Q: What does rVV10 give for Ga4TeSeS2 (#160) (remark: without LO-TO splitting)?
A: The highest-frequency Γ mode without LO–TO splitting is 301 cm-1.

Q: What does DFT-PBEsol give for BaScAu2Ga2 (P-3m1) (remark: without LO-TO splitting)?
A: The highest-frequency Γ mode without LO–TO splitting is 216 cm-1.

Task: estimate the DFT-PBEsol result for Ga2AlP3 (P63mc) (remark: without LO-TO splitting).
Answer: highest-frequency Γ mode without LO–TO splitting 460 cm-1

Task: estimate the DFT-r2SCAN result for Mg2SSe (#166) (+1% biaxial strain in (0001), no Poisson relaxation) (remark: without LO-TO splitting).
Answer: highest-frequency Γ mode without LO–TO splitting 344 cm-1

Task: estimate the PET-MAD-S 1.6 (machine-learned potential) result for WPt2Cu (#47) (remark: without LO-TO splitting).
Answer: highest-frequency Γ mode without LO–TO splitting 187 cm-1

Task: estimate the DFT-r2SCAN result for FePt4 (#87) (remark: without LO-TO splitting).
Answer: highest-frequency Γ mode without LO–TO splitting 178 cm-1

Task: estimate the EAM (force field) result for Ta4CuAu2 (#65) (lattice parameters set to Ta4CuNi2 values) (remark: without LO-TO splitting).
Answer: highest-frequency Γ mode without LO–TO splitting 334 cm-1

Task: estimate the SevenNet-0+D3(BJ) (machine-learned potential) result for TiSnPtS6 (R3) (+2.4% biaxial strain in the (0001) plane, other dimensions held) (remark: doubtful: it relaxed to a cell whose proportions differ from the given one's by over 8%; without LO-TO splitting).
Answer: highest-frequency Γ mode without LO–TO splitting 318 cm-1

Task: estimate the DFT-PBEsol result for RbBaBi (#129) (remark: without LO-TO splitting).
Answer: highest-frequency Γ mode without LO–TO splitting 92 cm-1

Task: estimate the DFT-HSE06 result for D022 vanadium trialuminide (biaxially strained by -0.5% in the (110) plane) (remark: without LO-TO splitting).
Answer: highest-frequency Γ mode without LO–TO splitting 410 cm-1

Q: What does DFT-PBEsol give for NbW3 (#131) (remark: without LO-TO splitting)?
A: The highest-frequency Γ mode without LO–TO splitting is 291 cm-1.

Q: What does DFT-HSE06 give for MgZr3N (Pmmm) (at 8 GPa) (remark: without LO-TO splitting)?
A: The highest-frequency Γ mode without LO–TO splitting is 627 cm-1.

Task: estimate the HSE12 result for ZrTaSi (#139) (under +3% shear between [001] and [100]) (remark: without LO-TO splitting).
Answer: highest-frequency Γ mode without LO–TO splitting 362 cm-1

Q: What does HSE06+D3 give for SeTe2 (P1) (+0.5% biaxial strain in the (001) plane) (remark: without LO-TO splitting)?
A: The highest-frequency Γ mode without LO–TO splitting is 198 cm-1.

Q: What does DFT-PBEsol give for Mn2Ge (#194) (under +3% shear between [0001] and [11-20]) (remark: without LO-TO splitting)?
A: The highest-frequency Γ mode without LO–TO splitting is 306 cm-1.

Q: What does DFT-HSE06 give for ZrPt6Si4 (#187) (remark: without LO-TO splitting)?
A: The highest-frequency Γ mode without LO–TO splitting is 457 cm-1.

Q: What does PET-OMat-S (machine-learned potential) give for dicobalt carbide (Co2C) (#58) (remark: without LO-TO splitting)?
A: The highest-frequency Γ mode without LO–TO splitting is 677 cm-1.

Q: What does SevenNet-0 (machine-learned potential) give for calcia (CaO) (#136) (remark: without LO-TO splitting)?
A: The highest-frequency Γ mode without LO–TO splitting is 469 cm-1.
In the lab, CaO (Fm-3m) shows a highest zone-centre phonon of 295 cm⁻¹ (infrared dielectric response).

Q: What does DFT-r2SCAN give for Y4InAl (#187) (lattice parameters set to Sc4InAl values) (remark: without LO-TO splitting)?
A: The highest-frequency Γ mode without LO–TO splitting is 319 cm-1.

Task: estimate the DFT-HSE06 result for Y2Sc2AlN5 (#160) (+1% axial strain in the [1-100] direction) (remark: without LO-TO splitting).
Answer: highest-frequency Γ mode without LO–TO splitting 683 cm-1

Task: estimate the DFT-PBEsol result for AlB2PAs2 (Imm2) (+3.6% uniaxial strain along [010], other dimensions held) (remark: without LO-TO splitting).
Answer: highest-frequency Γ mode without LO–TO splitting 651 cm-1

Task: estimate the DFT (LDA) result for CrB-type scandium monosilicide (-2% axial strain in the [010] direction) (remark: without LO-TO splitting).
Answer: highest-frequency Γ mode without LO–TO splitting 411 cm-1

Task: estimate the SevenNet-0 (machine-learned potential) result for ZrNiSi (#12) (remark: without LO-TO splitting).
Answer: highest-frequency Γ mode without LO–TO splitting 363 cm-1

Q: What does DFT-PBEsol give for ScBS3 (#12) (remark: without LO-TO splitting)?
A: The highest-frequency Γ mode without LO–TO splitting is 702 cm-1.

Task: estimate the DFT-r2SCAN result for HgZn3S4 (#8) (pressurized to 1.5 GPa) (remark: without LO-TO splitting).
Answer: highest-frequency Γ mode without LO–TO splitting 342 cm-1

Q: What does DFT-PBEsol give for RaTiO3 (#221) (lattice parameters set to RaHfO3 values) (remark: without LO-TO splitting)?
A: The highest-frequency Γ mode without LO–TO splitting is 399 cm-1.

Task: estimate the SevenNet-l3i5 (machine-learned potential) result for open-framework elemental silicon (Si24) (-0.8% axial strain in the [010] direction) (remark: without LO-TO splitting).
Answer: highest-frequency Γ mode without LO–TO splitting 452 cm-1
Measurements on unstrained Si (Fd-3m) find a highest zone-centre phonon of 521 cm⁻¹ (at room temperature, by Raman spectroscopy).

Q: What does PBEsol+D3 give for KLiCu2Br4 (I222) (-0.5% uniaxial strain along [010]) (remark: without LO-TO splitting)?
A: The highest-frequency Γ mode without LO–TO splitting is 357 cm-1.

Q: What does DFT-PBEsol give for LuMoO4Cl (P-1) (-1% biaxial strain in the (001) plane) (remark: without LO-TO splitting)?
A: The highest-frequency Γ mode without LO–TO splitting is 961 cm-1.

Q: What does DFT-PBEsol give for PbGe3Si (#44) (+3% axial strain in the [010] direction) (remark: without LO-TO splitting)?
A: The highest-frequency Γ mode without LO–TO splitting is 422 cm-1.

Q: What does DFT-PBEsol give for FrScSe2 (#166) (remark: without LO-TO splitting)?
A: The highest-frequency Γ mode without LO–TO splitting is 262 cm-1.

Q: What does rVV10 give for O1-nickel(IV) oxide (#164) (under +1.5% shear between [11-20] and [0001]) (remark: doubtful: it relaxed to a cell whose proportions differ from the given one's by over 8%; without LO-TO splitting)?
A: The highest-frequency Γ mode without LO–TO splitting is 617 cm-1.